When tetragonal iron trigallide (FeGa3) (#136) is calculated with optB86b-vdW, the volume is 15.8 A^3/atom. When it is measured, the volume is 16.07 Å³/atom (diffraction).

When cubic FeV2O4 is calculated with PBE+U, the bulk modulus B is 162 GPa.

We ran optB88-vdW on spinel mercury thioindate and found that its ΔEf is -0.51 eV atom⁻¹.

We ran OFR2 on B20 iron monosilicide and found that its longitudinal sound speed is 8.32 km s⁻¹, its vT is 4.93 km s⁻¹ and its Debye temperature is 737 K. Experimentally, it has a Debye temperature of 680 K (B20, from elastic constants).

When MnI2 (P-3m1) is calculated with HSE06+D3 (remark: D3 may have made this false), the Mn spin moment is 4.58 μ_B. In the lab, it shows an ordered moment of 4.6 μB (CdI2 type, for Mn, helimagnetic phase).

When D024 HfPd3 (P63/mmc) is calculated with r2SCAN, the lattice parameter a is 5.620 Å and the lattice constant c is 9.228 Å. In the lab, it shows a = 5.606, c = 9.211 Å (TiNi3 type).

We ran vdW-DF3-opt2 on monoclinic Tl2BiP2S7 (#15) and found that its volume is 25.3 A^3/atom. In the lab, it shows a volume of 25.30 Å³/atom (175 K, diffraction).

We ran HSE06 on CaTiSiO5 (C2/c) and found that its lattice parameter a is 6.596 Å, its lattice parameter b is 8.679 Å, its lattice constant c is 7.043 Å and its β is 114.01 deg.

When Ga2Sn2S5 (Pna21) is calculated with r²SCAN+rVV10, the ΔEf is -0.70 eV atom⁻¹.

We ran SCAN on orthorhombic molybdenum(II) iodide (MoI2) (#64) and found that its Mo spin moment is 0.00 μ_B.

When monoclinic Bi3O4Cl (#15) is calculated with PBE0, the volume is 19.3 A^3/atom. In experiments on it, the volume is 18.66 Å³/atom (293 K, diffraction).

We ran r2SCAN on monoclinic samarium orthoniobate (structure relaxed with r2SCAN+rVV10) and found that its high-frequency relative permittivity is 4.49.

When monoclinic molybdenum(V) fluoride (MoF5) (#12) is calculated with OFR2, the volume is 14.1 A^3/atom. In experiments on MoF5 (C2/m), the volume is 14.65 Å³/atom (diffraction).

We ran r2SCAN on hexagonal LaCu2 (#191) and found that its volume is 20.7 A^3/atom. In experiments on LaCu2 (P6/mmm), the volume is 20.76 Å³/atom (diffraction).

We ran B3LYP on monoclinic K2CuIn3Se6 (#15) and found that its computed smallest direct gap is 1.95 eV.

When cubic LaV2Al20 (#227) is calculated with LDA, the longitudinal sound speed is 7.28 km s⁻¹, the vT is 4.32 km s⁻¹ and the Debye temperature is 563 K. As measured, it has a Debye temperature of 430 K (CeCr2Al20-type cubic, powder, calorimetric, heat capacity).

When lillianite (Pb3Bi2S6) is calculated with HSE06, corrected for spin-orbit coupling (remark: it relaxed far from the starting structure), the ΔEf is -0.33 eV atom⁻¹.

We ran HSE06+D3 on orthorhombic perovskite lanthanum indium oxide and found that its computed smallest direct gap is 4.54 eV.

When spinel CdCr2Se4 (Fd-3m) is calculated with LAK, the Cr spin moment is 3.00 μ_B.

When CsCl-type RuGa is calculated with revPBE, the net spin moment is 0.00 μB per atom.

When ordered scheelite-type bismuth iron molybdate is calculated with r²SCAN+D3 (remark: D3 may have made this false), the Fe spin moment is 3.74 μ_B.

When chalcopyrite AgGaSe2 (I-42d) (on the r2SCAN structure) is calculated with HSE06 (remark: on the structure from r²SCAN), the high-frequency relative permittivity is 6.94. Experiment gives AgGaSe2 (I-42d) an electronic permittivity of 6.8 (chalcopyrite).

We ran LAK on cubic trihafnium tetranitride (#220) and found that its volume is 11.0 A^3/atom. Experiment gives Hf3N4 (I-43d) a volume of 10.75 Å³/atom (diffraction).

We ran rev-vdW-DF2 on orthorhombic PbVO2(SeO3)F (#61) and found that its volume is 14.5 A^3/atom. When PbVO2(SeO3)F (Pbca) is measured, the volume is 14.46 Å³/atom (293 K, diffraction).